First-principles data

Crystal  Space group  Theory  Remark  Result  lab value
garnet-type Al2Ge3Mg3O12  -  HSE06  -  calculated minimum direct band gap 5.59 eV  -
BiNbO6Ti  Pna21, orthorhombic  HSE06  -  calculated minimum direct band gap 3.73 eV; theoretical density 6.69 g/cc  -
tetragonal yttrium pyrogermanate  -  HSE06  -  calculated minimum direct band gap 5.87 eV; calculated E_gap with SO coupling 5.86 eV; theoretical density 5.02 g/cc; decomposition energy (negative if stable) -42 meV atom⁻¹  -
AsBi3Te6  R3m, rhombohedral  HSE06  -  calculated minimum direct band gap 0.48 eV  -
C6H8N4  P21/c, monoclinic  HSE06  -  calculated minimum direct band gap 4.30 eV  -
Ba3Al2N4  Pnna  HSE06  -  calculated minimum direct band gap 2.72 eV  -
GaS (gallium(II) sulfide)  R3m, rhombohedral  HSE06+D3  -  calculated minimum direct band gap 2.71 eV; calculated E_gap with SO coupling 2.18 eV; theoretical density 4.06 g/cc; decomposition energy (negative if stable) -86 meV atom⁻¹  GaS (3-layer polytype, R3m): band gap = 2.53 eV (nanostructure, optical); GaS (P63/mmc): smallest direct gap = 2.92 eV (modulated reflectance at room temperature), density = 3.86 g/cm³ (298 K)
olivine-type LiO4ScSi  -  HSE06  -  calculated minimum direct band gap 6.66 eV; theoretical density 3.20 g/cc; decomposition energy (negative if stable) -12 meV atom⁻¹  -
ordered Mg0.5Zn0.5SiAs2  I-4, tetragonal  r2SCANh  -  calculated minimum direct band gap 1.93 eV; theoretical density 4.14 g/cc; decomposition energy (negative if stable) 13 meV atom⁻¹  -
Sr5Ge2N6  C2/c  HSE06  -  calculated minimum direct band gap 2.63 eV; calculated E_gap with SO coupling 2.51 eV  -
MgCd2O3  P-3m1  HSEsol  -  calculated minimum direct band gap 2.15 eV; calculated E_gap with SO coupling 2.11 eV; theoretical density 7.17 g/cc; decomposition energy (negative if stable) 50 meV atom⁻¹  -
wurtzite-stannite Cu2CdGeS4  Pmn21  r2SCANh  -  calculated minimum direct band gap 1.55 eV; calculated E_gap with SO coupling 1.55 eV; theoretical density 4.62 g/cc; decomposition energy (negative if stable) -16 meV atom⁻¹  band gap = 2.05 eV (orthorhombic wurtzite-like, quoted from earlier experiment), band gap = 2.04 eV (powder, external quantum efficiency edge), density = 4.595 g/cm³ (wurtz-stannite, 300 K, X-ray)
alpha-AlBaCaF7  -  HSE06  -  calculated minimum direct band gap 9.50 eV  -
Sr2CaMoO6  P21/c  HSE06  -  calculated minimum direct band gap 3.83 eV  optical gap = 2.7 eV (at room temperature, from the onset of optical absorption)
cubic perovskite cesium calcium fluoride  -  HSE06  -  calculated minimum direct band gap 9.24 eV  -
Br6In2Sn  P21/c, monoclinic  HSE06  -  calculated minimum direct band gap 2.65 eV  -
In2TeSe2  Cc  HSE06  -  calculated minimum direct band gap 0.92 eV; calculated E_gap with SO coupling 0.86 eV  -
Ag2HgGeTeS3  Cm  HSE06  -  calculated minimum direct band gap 0.90 eV; calculated E_gap with SO coupling 0.83 eV; theoretical density 5.84 g/cc; decomposition energy (negative if stable) 41 meV atom⁻¹  -
Ba6Tb2Al4O15  P2/c  HSE06  4f levels left out  calculated minimum direct band gap 5.55 eV  -
NaNbS6  Cc, monoclinic  HSE06  -  calculated minimum direct band gap 2.58 eV; calculated E_gap with SO coupling 2.49 eV  -
Ga5As3Te3  Pmm2  HSE06  -  calculated minimum direct band gap 0.35 eV; calculated E_gap with SO coupling 0.33 eV  -
O4SbTa  Pnna, orthorhombic  HSE06  -  calculated minimum direct band gap 4.19 eV; calculated E_gap with SO coupling 4.13 eV  O4SbTa (Pna21): band gap = 3.7 eV (powder, diffuse reflectance)
Cd2Ta2O7 (cadmium pyrotantalate)  C2/m, monoclinic  HSE06  -  calculated minimum direct band gap 5.08 eV; calculated E_gap with SO coupling 4.83 eV  Cd2Ta2O7 (Fd-3m): band gap = 3.35 eV
thortveitite-type indium germanate  -  HSE06  -  calculated minimum direct band gap 3.89 eV; theoretical density 5.67 g/cc; decomposition energy (negative if stable) -27 meV atom⁻¹  band gap = 4.43 eV